First-principles data

We ran PBEsol on cubic Au4InSb (F-43m, no. 216) (external pressure of 4 GPa) and found that its volume per atom is 19.6 A^3/atom.
We ran PBE on K3RbSeTe4 (Imm2) (-1.5% biaxial strain in the (001) plane, other dimensions held) and found that its calculated E_g (direct) is 0.918 eV.
We ran MACE-MPA-0 (machine-learned potential) on monoclinic In6Sn (C2/m, no. 12) (-0.75% (001) biaxial strain) (remark: doubtful: it relaxed to a cell whose proportions differ from the given one's by over 8%) and found that its volume per atom is 27.2 A^3/atom.
When trigonal CdHgZn2S4 (P3m1, no. 156) is calculated with r2SCAN, the electron band mass is 0.14 m0.
We ran EAM (force field) on tetragonal MoAl3 (P4/mmm, no. 123) and found that its volume per atom is 16.8 A^3/atom. Experimentally, MoAl3 (Cm) has a volume of 15.11 Å³/atom (diffraction).
When trigonal Zn4S3Se (P3m1, no. 156) is calculated with PBEsol, the volume per atom is 20.0 A^3/atom.
When Cd2SnSiO6 (R3) is calculated with PBE, the volume per atom is 12.1 A^3/atom.
When a sheet of SnTe5 is calculated with PBEsol, the workfunction is 4.95 eV.
When CsSr2AsI2 (P-6m2) is calculated with PBEsol, the bulk modulus B is 23 GPa.
We ran PBE on orthorhombic KBiHf2O6 (Pmm2, no. 25) and found that its enthalpy of formation is -2.70 eV per atom.
When rhombohedral ScBiFe2O6 (R3, no. 146) is calculated with r2SCAN+rVV10, the total magnetic moment per atom is 0.70 μ_B/atom.
We ran MACE-MPA-0 (machine-learned potential) on tetragonal Sr2HfPbO6 (P4/m, no. 83) and found that its wavenumber of the lowest-lying optical phonon at the Brillouin zone centre (negative if imaginary) is -44.63 cm^-1.
When trigonal V2Sn2S7Se (P3m1, no. 156) (-2% uniaxial strain parallel to [11-20]) is calculated with PBE+D3(BJ), the cell length a is 3.488 angstrom, the unit-cell parameter c is 22.85 angstrom, the volumetric mass density is 4.487 g/cc, the average distance from each atom to its closest neighbor is 2.457 angstrom, the d_min(Sn–first shell) is 2.526 angstrom and the longest Sn bond length in the first coordination shell is 2.542 angstrom.
We ran PBE on orthorhombic Ca2Mn2SiGe3 (Immm, no. 71) and found that its cell length a is 4.507 angstrom, its lattice parameter b is 8.917 angstrom and its unit-cell parameter c is 15.66 angstrom.
We ran PBE+D3(BJ) on Mg2GeSnN4 (Pc) (+1% biaxial strain in the (001) plane) and found that its electron band mass is 0.19 m0.
When double perovskite Ba2YNbO6 (-0.75% (110) biaxial strain) is calculated with PBEsol, the elastic strain energy is 1.474 meV atom⁻¹ and the direction-averaged in-plane stress σ_ip (positive for tension) is -2.176 GPa.
We ran LDA on tetragonal GeBiSbTe4 (I-4m2, no. 119) (remark: without LO-TO splitting) and found that its highest-frequency Γ mode without LO–TO splitting is 115 cm^-1.
When Th3Tl5 (Cmcm) (-0.5% biaxial strain in the (001) plane) is calculated with PBEsol, the volume per atom is 27.3 A^3/atom.
When orthorhombic CaHfO3 (Pnma) (+1% biaxial strain in the (100) plane) is calculated with HSE06@PBE, the calculated E_g (direct) is 6.428 eV.
We ran r2SCAN+rVV10 on cubic AlGe2TaO6 (Fm-3m, no. 225) (external pressure of 7.5 GPa) and found that its electron band mass is 0.28 m0.
When ZrMoS4 (P2/m) (at 4 GPa) is calculated with GFN1-xTB (tight binding) (remark: doubtful: it relaxed to a cell whose proportions differ from the given one's by over 8%), the density of electronic states g(E) within roughly 0.2 eV on either side of the Fermi level is 1.007 states/eV per atom.
We ran r2SCAN+D3(BJ) on orthorhombic AlB3N4 (Imm2, no. 44) (external pressure of 1 GPa) (remark: doubtful) and found that its hole effective mass m_h* harmonically averaged over directions is 1.135 m0.
We ran HSE06@PBE on rhombohedral ZrSn3S8 (R-3m, no. 166) (-3% uniaxial strain parallel to [0001]) and found that its calculated band gap E_g is 1.47 eV.
When rhombohedral Sc2GaAlO6 (R3, no. 146) is calculated with SevenNet-0+D3(BJ) (machine-learned potential), the volume per atom is 10.3 A^3/atom.
We ran PET-MAD-S 1.6 (machine-learned potential) on hexagonal HfTiN2 (P-6m2, no. 187) and found that its bulk modulus B is 234 GPa.
When tetragonal Au2ZnSnSe4 (I-42m, no. 121) is calculated with PET-OMat-S (machine-learned potential), the volume per atom is 27.0 A^3/atom.
When monoclinic Ru4Ir (Cm, no. 8) (-1.5% uniaxial strain parallel to [010]) is calculated with PBEsol, the longest Ir bond length in the first coordination shell is 2.727 angstrom and the average transverse strain is 0.353 %.
We ran PW91 on trigonal LaScAl2O6 (P-3m1, no. 164) and found that its calculated E_g (direct) is 3.922 eV.
We ran MACE-MPA-0 (machine-learned potential) on tetragonal HfSi2Ge3 (I-4m2, no. 119) (remark: doubtful: it relaxed to a cell whose proportions differ from the given one's by over 8%) and found that its wavenumber of the lowest-lying optical phonon at the Brillouin zone centre (negative if imaginary) is 39.63 cm^-1.
We ran LDA on BaPI (Cc) (+2.4% biaxial strain in the (100) plane, other dimensions held) and found that its calculated E_g (direct) is 0.237 eV.
When monoclinic ScGaSnO5 (P2/m, no. 10) is calculated with PBE, the electron band mass is 0.36 m0.
When trigonal CdZnS2 (P3m1, no. 156) (P3m1-type order, 12% pairs of dissimilar atoms) is calculated with Stillinger-Weber (force field), the total energy with respect to the P3m1 configuration with 25% unlike-atom pairs is -0.196 meV atom⁻¹.